Calculated properties

| Formula | Space group | System | experiment | Method | Remark | Result |
|---|---|---|---|---|---|---|
| L12 Pt3Fe | Pm-3m | - | ordered moment = 3.3 μB (for Fe, neutron diffraction) | PBEsol | not the ground state | largest local spin magnetic moment μ_spin 3.231 Bohr magnetons |
| CoFe2O4 | Fd-3m | - | - | PBE | - | largest local spin magnetic moment μ_spin 2.289 Bohr magnetons |
| tetragonal K4Na2MnCl8 | I4/mmm | - | - | r²SCAN | - | largest local spin magnetic moment μ_spin 4.472 Bohr magnetons; enthalpy of mixing ΔH_mix from the Fm-3m end members Na6MnCl8 and K6MnCl8 33.38 meV atom⁻¹ |
| monoclinic Na3MnCAsO7 | P2_1/m | - | - | PBE | - | largest local spin magnetic moment μ_spin 4.831 Bohr magnetons |
| monoclinic BiVP2Br2 | Pm | - | - | r²SCAN | - | largest local spin magnetic moment μ_spin 0.768 Bohr magnetons |
| monoclinic KCrAs2S7 | C2 | - | - | PBE | - | largest local spin magnetic moment μ_spin 2.543 Bohr magnetons |
| HfSnO4 | F-43m | neutral Hf vacancy, 24-atom cell | - | PBE | doubtful | largest local spin magnetic moment μ_spin 0.763 Bohr magnetons |
| wolframite-type nickel tungstate | - | - | ordered moment = 2.25 μB (single crystal, for Ni, single-crystal neutron diffraction) | r²SCAN | - | largest local spin magnetic moment μ_spin 1.674 Bohr magnetons |
| cubic Sr2NiWO6 | Fm-3m | - | Sr2NiWO6 (I4/m): ordered moment = 1.9 μB (for Ni, give or take 0.2, at 1.5 K, by neutron diffraction, on a powder) | PBEsol | - | largest local spin magnetic moment μ_spin 1.573 Bohr magnetons |
| H4MgMnO4 | - | two-dimensional crystal | - | LDA+U | not the ground state | largest local spin magnetic moment μ_spin 4.493 Bohr magnetons |
| Zr2HfSiO8 | Cmmm | Nb substituting for Hf, 1 in 4 | - | PBE | doubtful | largest local spin magnetic moment μ_spin 0.397 Bohr magnetons |
| monoclinic CdMnTe2 | Cm | - | - | HSE06 | - | largest local spin magnetic moment μ_spin 4.426 Bohr magnetons |
| tetragonal sodium hydride | I4/mmm | barium replacing sodium, biaxial ε∥ = +1% on (001), doping level 1/16 | - | PBEsol | - | largest local spin magnetic moment μ_spin 0.186 Bohr magnetons |
| rhombohedral GaAl3O6 | R3 | silicon replacing aluminum (site 1 of 3), dopant: Si, 16.7% | - | mBJ | - | largest local spin magnetic moment μ_spin 0.529 Bohr magnetons |
| monoclinic hafnium germanate | C2/c | vanadium replacing hafnium, 1 out of 4 | - | LDA+U | - | largest local spin magnetic moment μ_spin 1.059 Bohr magnetons |
| orthorhombic CrSnO4(100) surface | Cmmm | thickness t = 6.5 Å | - | PBEsol | - | largest local spin magnetic moment μ_spin 2.038 Bohr magnetons |
| Al2SeS | - | bromine replacing selenium in a sheet, 1 out of 9 | - | PBE+D3(BJ) | - | largest local spin magnetic moment μ_spin 0.014 Bohr magnetons |
| monoclinic GeSi2N4 | Pm | neutral germanium vacancy defect (site 2 of 2), 28-atom supercell | - | PBE | doubtful | largest local spin magnetic moment μ_spin 0.683 Bohr magnetons |
| CdCl2-type NiCl2 | R-3m | sheet, 2 layers | - | LDA | - | largest local spin magnetic moment μ_spin 1.412 Bohr magnetons |
| monoclinic manganese(II) chloride | C2/m | - | - | r2SCAN+rVV10 | - | largest local spin magnetic moment μ_spin 4.458 Bohr magnetons |
| CuCrS2 | R3m | (11-20) surface, 6.9 Å film | - | PBEsol+U | - | largest local spin magnetic moment μ_spin 3.262 Bohr magnetons |
| poitevinite (H2CuSO5) | - | - | - | PBE+U+D3(BJ) | doubtful | largest local spin magnetic moment μ_spin 0.747 Bohr magnetons |
| Ba2SrTi3O9 | Pm | neutral Ti vacancy (site 1 of 2), 30-atom cell | - | PBEsol | - | largest local spin magnetic moment μ_spin 0.504 Bohr magnetons |
| monoclinic InGaP2 | Cm | neutral phosphorus interstitial, 36-atom supercell | - | HSE06 | - | largest local spin magnetic moment μ_spin 0.158 Bohr magnetons |
| Sn3N4 | P31c | neutral Sn vacancy (site 1 of 2), 28-atom cell | - | PBEsol | - | largest local spin magnetic moment μ_spin 0.877 Bohr magnetons |
| tetragonal Ba2Mn2OSe2F2(100) surface | I4/mmm | thickness t = 8.5 Å | - | PBEsol | doubtful | largest local spin magnetic moment μ_spin 3.537 Bohr magnetons |
| L10 NiFe | P4/mmm | (110) surface, 10.7 Å film | - | PBEsol | - | largest local spin magnetic moment μ_spin 2.994 Bohr magnetons |
| Sn3SSe5 | - | antimony replacing selenium (site 3 of 5) in a sheet, 1 out of 15 | - | PBEsol | - | largest local spin magnetic moment μ_spin 0.138 Bohr magnetons |
| thortveitite-type indium germanate | - | nitrogen replacing oxygen (site 2 of 3), dopant: N, 14.3% | - | PBE | doubtful | largest local spin magnetic moment μ_spin 0.294 Bohr magnetons |
| monoclinic TiHf2NbO8 | C2/m | - | - | PBEsol+U | - | largest local spin magnetic moment μ_spin 0.704 Bohr magnetons |
| tetragonal Zn2SSe | P-4m2 | neutral zinc-on-sulfur antisite defect, 32-atom supercell | - | revTPSS | - | largest local spin magnetic moment μ_spin 0.225 Bohr magnetons |
| Li16BC15 | Fmm2 | - | - | PBEsol | - | largest local spin magnetic moment μ_spin 0.135 Bohr magnetons |